Measurements on unstrained ZrSiO4 (I41/amd) find a volume of 10.86 Å³/atom (diffraction).
Task: estimate the GGA-PBE result for zircon (ZrSiO4) (uniaxial [110] strain of -3%).
Answer: volume 11.1 Å3/atom

Q: What does BLYP+D3(BJ) give for berndtite (SnS2) (space group No. 164) (-0.8% equibiaxial strain in (0001)) (remark: doubtful: it relaxed to a cell whose proportions differ from the given one's by over 8%)?
A: The volume is 22.3 Å3/atom.

Measurements on GaP (F-43m) find a volume of 20.24 Å³/atom (diffraction).
Q: What does optB88-vdW give for GaP (space group No. 194)?
A: The volume is 25.3 Å3/atom.

Task: estimate the GGA-PBE result for BiPbAu4 (space group No. 216).
Answer: volume 22.3 Å3/atom

Experiment gives As2O3 (Fd-3m) a volume of 16.98 Å³/atom (diffraction).
Task: estimate the DFT-LDA result for arsenolite (As2O3) (space group No. 227).
Answer: volume 14.7 Å3/atom

Measurements on unstrained SiO2 (C2221) find a volume of 15.08 Å³/atom (diffraction).
Task: estimate the BKS (force field) result for SiO2 (space group No. 20) (-2% equibiaxial strain in (001)).
Answer: volume 14.2 Å3/atom

Task: estimate the GGA-PBE result for Zn2CdMgS4 (space group No. 156).
Answer: volume 22.3 Å3/atom

Experiment gives PtNb3 (Pm-3n) a volume of 16.96 Å³/atom (diffraction).
Task: estimate the r²SCAN result for A15 PtNb3 (space group No. 223).
Answer: volume 17.3 Å3/atom